First-principles data

HSE06@PBE predicts that monoclinic AlCl3 (aluminum chloride) (No. 12) has a calculated band-gap energy of 6.60 eV.
BLYP predicts that tetragonal Sc2YN3 (No. 139) ((110) plane strained biaxially by -2.25%, remaining dimensions unchanged) has an electronic density of states near the Fermi level (within about 0.2 eV) of 0.018 states/eV per atom.
SevenNet-l3i5 (machine-learned potential) predicts that a 2D sheet of WSeTe (remark: doubtful: it relaxed to a cell whose proportions differ from the given one's by over 8%) has a frequency of the lowest Γ-point optical mode (negative values denote imaginary frequencies) of 58.20 1/cm.
r²SCAN gives ZrGeSi2O8 (P3) (at 4 GPa) (remark: doubtful) a hole effective mass (harmonic mean over directions) of 2.990 mₑ.
WC gives trigonal In2AgNiPd (No. 156) an electronic density of states near the Fermi level (within about 0.2 eV) of 0.516 states/eV per atom.
GGA-PBE predicts that monoclinic Ni2CoRu (No. 9) (uniaxial strain ε = +1.2% along [100]) has a total magnetic moment per atom of 0.76 Bohr magnetons per atom.
HSEsol gives YTaO4 (P-4m2) a calculated minimum direct band gap of 4.220 eV. When YTaO4 (C2/c) is measured, the band gap is 5.0 eV (transmittance).
SCAN gives rhombohedral ZnSnO2 (No. 166) (remark: doubtful: it includes the strain energy of another functional's geometry) a formation energy of -1.02 eV/atom.
MS2 gives orthorhombic GaInP2 (No. 43) (remark: doubtful: it includes the strain energy of another functional's geometry) a ΔE vs. Pmn21 order of -6.285 meV per atom.
PET-OMAD-S (machine-learned potential) gives rhombohedral BiZnK4As (No. 160) a frequency of the lowest Γ-point optical mode (negative values denote imaginary frequencies) of 20.54 1/cm.
GGA-PBEsol gives trigonal AlNaTe2 (No. 156) a calculated band-gap energy of 0.00 eV.
WC predicts that Co4PtNi2Al (R-3m) (remark: doubtful: it includes the strain energy of another functional's geometry) has a formation energy of -0.02 eV/atom.
GGA-PBE predicts that cubic CoHf (No. 221) (lattice fixed to that of TiCo) has an average nearest-neighbour interatomic distance of 2.582 Å and a mean Hf-site bond distance (CN = 8) of 2.582 Å.
PBE+D3(BJ) gives MgSnO2 (Amm2) an average volume per atom of 13.6 Å^3/atom.
MACE-MPA-0 (machine-learned potential) gives rhombohedral V2Ti2HfN5 (No. 160) a bulk elastic modulus of 239 GPa.
GGA-PBEsol predicts that orthorhombic VWHf2O8 (No. 65) has a formation energy of -2.78 eV/atom.
GFN1-xTB (tight binding) predicts that monoclinic Si4Ge3Sn (No. 6) (+2% biaxial strain parallel to (001)) has a strain energy Es of 8.172 meV per atom and a mean in-plane stress σ∥ (positive = tensile) of 2.664 GPa.
HSE06@PBE predicts that tetragonal Zr2BiNaO6 (No. 123) has a calculated band-gap energy of 3.34 eV.
PET-OMat-S (machine-learned potential) gives rhombohedral NiCo7Si8 (No. 146) (+0.75% biaxial strain parallel to (0001)) a strain energy Es of 1.435 meV per atom and a mean in-plane stress σ∥ (positive = tensile) of 2.882 GPa.
GGA-PBE predicts that trigonal Ni2RuMo3Si3 (No. 156) (+1% biaxial strain parallel to (0001)) has an average volume per atom of 15.4 Å^3/atom.
optB86b-vdW predicts that HgZnSiSe2S2 (P-4) (-1.5% biaxial strain in the (110) plane) has an average electron effective mass of 0.18 mₑ.
GGA-PBEsol gives antifluorite magnesium stannide an average volume per atom of 25.6 Å^3/atom. Measurements on it find a volume of 25.73 Å³/atom (diffraction).
GGA-PBE predicts that wurtzite aluminum arsenide (No. 186) has a second-order elastic constant C33 of 141.3 GPa, a second-order elastic constant C44 of 31.71 GPa, a νH of 0.259, an empirical Vickers hardness estimate of 5.827 GPa, a longitudinal wave speed cL in a polycrystal of 5.749 km/s and a transverse elastic wave velocity in the polycrystal of 3.277 km/s. Measurements on AlAs (F-43m) find a Knoop hardness of 5 GPa and a longitudinal speed of sound of 5.7 km/s (approximate, derived from GaAs/AlAs superlattice line frequencies with elastic model, along growth axis, Raman folded acoustic phonons). Measurements on AlAs (zincblende, F-43m) find a Poisson's ratio of 0.26.
PET-MAD-S 1.6 (machine-learned potential) gives xenotime yttrium phosphate (+2.25% [100]/[001] shear strain) a frequency of the lowest Γ-point optical mode (negative values denote imaginary frequencies) of 107.9 1/cm.